Crystal & Symmetry & System & Functional & Remark & Highest phonon wavenumber at q = 0 (without LO–TO splitting) [cm-1] & expt. \\
\hline
tetragonal Pb2ZrTiO6 & P4/mmm & - & SevenNet-l3i5 (machine-learned potential) & without LO-TO splitting & 720 & - \\
tetragonal BaNi2PAs & P4mm & - & MACE-MPA-0 (machine-learned potential) & without LO-TO splitting & 307 & - \\
beta-quartz SiO2 & - & biaxially strained by +1.5% in the (0001) plane, cell otherwise fixed & DFT (PBEsol) & without LO-TO splitting & 1144 & unstrained SiO2 (rutile (stishovite), P42/mnm): highest zone-centre phonon = 967 cm⁻¹ (Raman scattering) \\
Ca3CTe & Pm-3m & -2.25% uniaxial strain along [001] & DFT (PBEsol) & without LO-TO splitting & 414 & - \\
OII-HfO2 & - & +1% (010) biaxial strain & DFT (PBE) & without LO-TO splitting & 669 & unstrained HfO2 (monoclinic, P21/c): highest zone-centre phonon = 774 cm⁻¹ (highest Raman-active mode, Raman spectroscopy) \\
Hg2AsBr & P3m1 & - & optB88-vdW & without LO-TO splitting & 177 & - \\
orthorhombic TiSiO4 & Fmmm & - & SevenNet-0 (machine-learned potential) & without LO-TO splitting & 1117 & - \\
monoclinic MnCuB8 & C2/m & - & PET-OMat-S (machine-learned potential) & without LO-TO splitting & 890 & - \\
rhombohedral HgZnSTe & R3m & at 2 GPa & Stillinger-Weber (force field) & without LO-TO splitting & 410 & - \\
trigonal ordered W0.5Mo0.5N & P-3m1 & - & DFT (PBEsol) & without LO-TO splitting & 633 & - \\
orthorhombic MgAl2HfO6 & Imm2 & - & SevenNet-l3i5 (machine-learned potential) & without LO-TO splitting & 725 & - \\
wurtzite ZnSe & - & - & PBE+U & without LO-TO splitting & 204 & ZnSe (zinc blende, F-43m): highest zone-centre phonon = 205 cm⁻¹ (powder, 300 K, Raman scattering) \\
trigonal Al4GaP7N12 & P3m1 & - & DFT (PBEsol) & without LO-TO splitting & 1021 & - \\
2H-AgCoO2 & P63/mmc & - & SevenNet-0 (machine-learned potential) & without LO-TO splitting & 528 & - \\
LiAgO & R3m & - & MACE-MPA-0 (machine-learned potential) & without LO-TO splitting & 520 & - \\
orthorhombic Na2SnO3 & Cmcm & - & DFT (PBEsol) & without LO-TO splitting & 675 & - \\